Co3Si (space group P63/mmc), -1.2% uniaxial strain along [0001]
functional: HISS
V/N: 10 Å^3/atom

K<sub>4</sub>H<sub>2</sub>ClBr (space group P2/m)
functional: r2SCAN+D4
conduction-band effective mass: 0.49 m₀

AgRbC<sub>2</sub> (space group P4/mmm)
functional: DFT (r2SCAN)
V/N: 27 Å^3/atom

In<sub>2</sub>Cu<sub>2</sub>NiPdZr<sub>2</sub> (space group P-4m2)
functional: MACE-MPA-0 (machine-learned potential)
bulk modulus K: 125 GPa

Au<sub>3</sub>Na<sub>2</sub>Cs (space group P4/mmm)
functional: PET-OMat-S (machine-learned potential)
heat of formation: -0.3 eV/atom

magnesium hafnate (space group R32)
functional: hybrid DFT (HSE06)
calculated lowest direct bandgap: 5.431 eV

Os<sub>3</sub>Sc<sub>3</sub>Ge<sub>2</sub>Si (space group P-62m)
functional: DFT (LDA)
density of states within about 0.2 eV of the Fermi energy: 0.257 states/eV per atom

WRb<sub>2</sub>CsO<sub>3</sub>F<sub>3</sub> (space group R3)
functional: DFT (PBEsol)
shear modulus (VRH average): 13.67 GPa
E<sub>Hill</sub>: 36.14 GPa
elastic stiffness constant C<sub>11</sub>: 52.21 GPa
elastic stiffness constant C<sub>12</sub>: 27.32 GPa
elastic stiffness constant C<sub>13</sub>: 24.52 GPa
elastic stiffness constant C<sub>33</sub>: 47.74 GPa

Cu<sub>3</sub>CrAs<sub>2</sub> (space group P-4m2)
functional: hybrid DFT (HSE06)
density of states within about 0.2 eV of the Fermi energy: 0.325 states/eV per atom
spin polarization P close to the Fermi level: 42.56 %
max. atomic spin moment m<sub>s</sub>: 3.412 Bohr magnetons

δ-Ni<sub>2</sub>Al<sub>3</sub> (space group P-3m1), +1.5% shear deformation between [0001] and [11-20]
functional: DFT (r2SCAN)
calculated energy band gap: 0.0 eV

LaInS2 (space group R-3m)
functional: DFT (PBEsol)
elastic stiffness constant C<sub>11</sub>: 47.57 GPa
elastic stiffness constant C<sub>12</sub>: 16.77 GPa
elastic stiffness constant C<sub>13</sub>: 20.81 GPa
elastic stiffness constant C<sub>33</sub>: 102.2 GPa
elastic stiffness constant C<sub>44</sub>: -1.75 GPa

Cu<sub>5</sub>Ag (space group R32), at the lattice parameters of RhCu<sub>5</sub>
functional: DFT (r2SCAN)
300 K lattice-scattering resistivity in the basal plane: 2.485 μΩ-cm
300 K lattice-scattering resistivity along c: 2.716 μΩ-cm
electron-phonon coupling constant λ: 0.172
electron MFP at room temperature: 31.92 nm

Al<sub>4</sub>Cu (space group P-6m2)
functional: DFT (r2SCAN)
calculated energy band gap: 0.0 eV

1T-platinum disulfide (space group P-3m1), biaxial ε<sub>∥</sub> = +3%, (10-10) plane
functional: HSE06+D3
V/N: 20 Å^3/atom
measured: unstrained PtS2 (P-3m1): volume 18.26 Å³/atom (diffraction)

Ru<sub>2</sub>HfSi<sub>2</sub> (space group I4/mmm)
functional: DFT (r2SCAN)
heat of formation: -0.8 eV/atom

HfZr2Au (space group P4/mmm)
functional: DFT (r2SCAN)
remark: without LO-TO splitting
highest phonon wavenumber at q = 0 (without LO–TO splitting): 172 cm^-1

Mg2Ge2PBi3 (space group C2), +2.25% shear strain between [001] and [010]
functional: hybrid DFT (HSE06)
remark: doubtful: the gap is so narrow that the bands may be crossed or inverted
calculated lowest direct bandgap: 0.178 eV

ZnRuTi<sub>2</sub> (space group P4/mmm)
functional: DFT (r2SCAN)
density of states within about 0.2 eV of the Fermi energy: 0.401 states/eV per atom
mean Fermi velocity ⟨v<sub>F</sub>⟩: 3.149 10⁵ m/s
orientationally averaged unscreened plasma frequency: 2.982 eV
ab-plane unscreened plasma frequency: 2.821 eV
Drude plasma energy ħω_p along the c axis: 3.279 eV
bulk resistivity × MFP, directional mean: 22.49 10⁻¹⁶ Ω m²

Sr<sub>5</sub>BaSi<sub>2</sub>O<sub>10</sub> (space group Fmm2), -3.6% equibiaxial strain in (001), other strain components zero
functional: DFT (PBEsol)
strain energy: 27.67 meV atom⁻¹
average in-plane stress (tensile positive): -9.404 GPa

AlPGeS (space group P3m1)
functional: DFT (PBEsol)
calculated lowest direct bandgap: 1.723 eV

CoCu<sub>2</sub>Ba<sub>2</sub>O<sub>2</sub>S<sub>2</sub> (space group I4/mmm), under 6 GPa pressure
functional: EV93
net magnetization: 0.2 Bohr magnetons per atom

GaZn<sub>2</sub>NaO<sub>4</sub> (space group I-42m), biaxial ε<sub>∥</sub> = +1%, (110) plane
functional: DFT (PBEsol)
static dielectric constant ε<sub>0</sub>: 8

silver aluminum telluride (space group Pmn2<sub>1</sub>), biaxial ε<sub>∥</sub> = -1.6%, (100) plane
functional: SCAN+rVV10
V/N: 30 Å^3/atom
measured: unstrained AgAlTe2 (I-42d): volume 29.31 Å³/atom (diffraction)

Ga<sub>2</sub>InSb<sub>2</sub>P (space group Cmc2<sub>1</sub>)
functional: PET-OMAD-S (machine-learned potential)
V/N: 27 Å^3/atom

CaSrO<sub>4</sub> (space group C2)
functional: DFT (PBEsol)
conduction-band effective mass: 1.15 m₀

In<sub>2</sub>BiRbCl<sub>6</sub> (space group R3)
functional: hybrid DFT (HSE06)
remark: without LO-TO splitting
highest phonon wavenumber at q = 0 (without LO–TO splitting): 246 cm^-1

ZnHgSSe (space group Pmm2)
functional: DFT (r2SCAN)
remark: without LO-TO splitting
highest phonon wavenumber at q = 0 (without LO–TO splitting): 265 cm^-1

In<sub>2</sub>Al<sub>2</sub>P<sub>3</sub>As (space group P3m1)
functional: hybrid DFT (HSE06)
calculated energy band gap: 2.2 eV

Al<sub>4</sub>ScSb<sub>4</sub>P (space group I-4)
functional: GW (G0W0@r2SCAN)
calculated energy band gap: 2.1 eV

Ga4AlN5 (space group I-4)
functional: HISS
V/N: 11 Å^3/atom

BiBa<sub>2</sub>K<sub>2</sub>Sb (space group P-4m2), biaxial ε<sub>∥</sub> = -2.25%, (100) plane
functional: hybrid DFT (HSE06)
calculated lowest direct bandgap: 1.491 eV

Mg2Cd3Se3Te2 (space group R3m), -3.6% uniaxial strain along [0001]
functional: hybrid DFT (HSE06)
unit cell dimension a: 4.470 angstrom
lattice constant c: 52.08 angstrom
ρ<sub>calc</sub>: 4.853 g/cm3
avg. NN distance r<sub>NN</sub>: 2.642 angstrom
d<sub>min</sub>(Te–first shell): 2.741 angstrom
largest Te–ligand distance in the first coordination shell: 2.803 angstrom